DFT results

| crystal | space group | case | theory | result | observed |
|---|---|---|---|---|---|
| Pb2RuTaO6 | P4/mmm | at 15 GPa | TPSS | near-Fermi-level density of states (DOS, window half-width ≈ 0.2 eV) 0.250 states/eV per atom; spin polarization around the Fermi energy -56.61 %; max. atomic spin moment ms 0.741 Bohr magnetons | - |
| Ti4N3O | Cmmm | on the lattice of Ti4C3O | HSE | theoretical band gap Eg 0.00 eV | - |
| Ga5AsSb4 | I-4 | on the lattice of In5AsSb4 | r²SCAN | G_Hill 25.13 GPa; isotropic Young's modulus in the Voigt–Reuss–Hill (VRH) scheme 51.34 GPa; C11 49.19 GPa; C12 1.25 GPa; C13 3.35 GPa; C33 46.58 GPa | - |
| YAg2Ga2 | I4/mmm | - | r²SCAN | formation energy per atom -0.41 eV per atom | - |
| LaBiSc2O6 | Pmn21 | - | HSE | theoretical band gap Eg 4.34 eV | - |
| Ag2BiSbS2Cl4 | Amm2 | - | LDA | theoretical minimum direct band gap 0.807 eV | - |
| ThSi2-type BaGe2 | I41/amd | - | GGA-PBEsol | bulk modulus B0 46 GPa | - |
| RbErS2 | P63/mmc | - | PET-OMat-S (machine-learned potential) | average volume per atom 27.1 Å3/atom | RbErS2 (R-3m): volume 26.67 Å³/atom (293 K, diffraction) |